Calculated properties

Ca₃MoO₆(001) surface in #14
functional: r2SCAN+rVV10
remark: from the mean of two faces 0.9 eV apart; about 0.9 eV less on a face of like energy
ionization potential (semilocal DFT): 5.77 eV
electron affinity χ from a semilocal functional: 2.99 eV

BiInTe in Pnma, neutral Te vacancy
functional: r2SCAN+rVV10
total magnetic moment change ΔM upon vacancy formation: 0.00 Bohr magnetons

Sn₂P₂Se₆ in #14
functional: r2SCAN+rVV10
calculated density: 4.97 g/cm^3
E_compound − E_competing phases: 12 meV/atom
E_coh: 3.32 eV/atom
observed: density 5.056 g/cm³ (single crystal, calculated from X-ray cell)

Ag₁₃Ga₅ in #6
functional: r2SCAN+rVV10
E_f: 0.0 eV/atom

Sn₅W₈O₂₂ in #176
functional: r2SCAN
shear modulus G: 40 GPa
modulus of elasticity in tension: 102 GPa

Sc₂Ir₃Al in #65
functional: PBEsol
V/N: 15 Å^3/atom

SrSn3 in R-3m
functional: r2SCAN
average formation energy E_f for a vacancy set: 0.55 eV

BaLa₈CoSi₆O₂₆ in #143
functional: r2SCAN
maximum magnetic moment on an individual atom: 2.64 Bohr magnetons
magnetization: 0.00 T
energy of the lowest non-ferromagnetic order relative to the ferromagnetic state: -1 meV per magnetic atom

Y2Se3 in Fddd
functional: derived from a search for surface states (r2SCAN)
remark: may differ on a face or cut of like energy
surface-to-bulk band gap ratio (semilocal DFT): 91 %

Ca₄Al₆O₁₃(110) surface in #217
functional: r2SCAN
remark: a learned potential puts a cut that couldn't be used 0.45 J/m² lower
ionization potential (semilocal DFT): 6.91 eV
electron affinity χ from a semilocal functional: 2.39 eV

Ru₂TaGe(301) surface in #139
functional: r2SCAN+rVV10
vacuum work function: 4.6 eV

MgNiGa₂Cr₂O₈ in #5
functional: r2SCAN+U
magnetic moment per atom: 0.0 μB/atom

ScCrTeO₆ in #163, V_O[0]
functional: r2SCAN+U
total magnetic moment change ΔM upon vacancy formation: 0.00 Bohr magnetons

Sr2CuO3 in Immm
functional: r2SCAN
shear modulus G: 61 GPa
modulus of elasticity in tension: 153 GPa

MnCo₅Al₆ in #65
functional: r2SCAN
elongation of the Wulff shape: 1.02
equilibrium morphology flatness: 1
Wulff-shape surface energy Σγ_hkl A_hkl/ΣA_hkl: 2.13 J/m²
formation energy ΔEf for a 5 nm crystallite: -0.267 eV/atom
sphericity Ψ of the equilibrium particle shape: 0.93

hexagonal DyMnO₃ in #185
functional: r2SCAN, by a search for non-collinear orders
remark: 4f moments left out
net magnetic moment (non-collinear calculation): 0.00 μB per formula unit

Li₂Ba₄Cd₃As₆ in #63
functional: r2SCAN+rVV10
incompressibility: 47 GPa

HfTi₃P₂ in #107
functional: r2SCAN
elongation of the Wulff shape: 1.16
equilibrium morphology flatness: 1
percentage area of the main crystallographic form in the equilibrium habit: 50.2 %
Wulff-shape surface energy Σγ_hkl A_hkl/ΣA_hkl: 2.02 J/m²
formation energy ΔEf for a 5 nm crystallite: -0.915 eV/atom
sphericity Ψ of the equilibrium particle shape: 0.95

orthorhombic AgInS₂
functional: r2SCAN
E_f: -0.6 eV/atom

SrAg₉Zn₂ in #141
functional: PBEsol
incompressibility: 91 GPa

CoSi₄(112) surface in #139, no spin
functional: PBEsol
γ_surf: 1.4 J/m²

Na₄(O₂)₃ in #9
functional: HSE06
V/N: 13 Å^3/atom

Y₄HfN₄ in #87
functional: r2SCAN
V/N: 16 Å^3/atom

Fe₇Al(PO₄)₈ in #1
functional: r2SCAN+U
incompressibility: 7 GPa

CaAs₂P(101̄) surface in #2
functional: r2SCAN+rVV10
γ_surf: 0.8 J/m²

MgTi₃N₄ in #65
functional: r2SCAN
elongation of the Wulff shape: 1
equilibrium morphology flatness: 1.02
Wulff-shape surface energy Σγ_hkl A_hkl/ΣA_hkl: 1.39 J/m²
formation energy ΔEf for a 5 nm crystallite: -1.646 eV/atom
sphericity Ψ of the equilibrium particle shape: 0.81

Hg₄TeSeS₂ in #121
functional: HSEsol
calculated density: 7.97 g/cm^3
E_compound − E_competing phases: 22 meV/atom

aurihydrargyrumite (Au₆Hg₅), (101̄0) face
functional: r2SCAN
γ_surf: 0.6 J/m²

RbBS₂ in #167
functional: r2SCAN
V/N: 28 Å^3/atom
observed: volume 26.48 Å³/atom (diffraction)

chalcopyrite BeSiAs₂
functional: r2SCAN
electron effective mass in the lightest direction: 0.31 mₑ
largest principal value of the conduction-band effective mass tensor: 0.36 mₑ
splitting between the lowest and next conduction bands at the conduction band minimum: 0.24 eV
minimum interband spacing to the next-higher band over near-edge electron states: 0.00 eV
magnitude of the exchange splitting of the conduction band edge: 0.00 eV
lowest hole effective mass in any crystal direction: 0.36 mₑ

Cd₂Te₃O₉ in #14
functional: r2SCAN+rVV10
shear modulus G: 44 GPa
modulus of elasticity in tension: 113 GPa

CaGeSe₂ in #123
functional: r2SCAN+rVV10
V/N: 24 Å^3/atom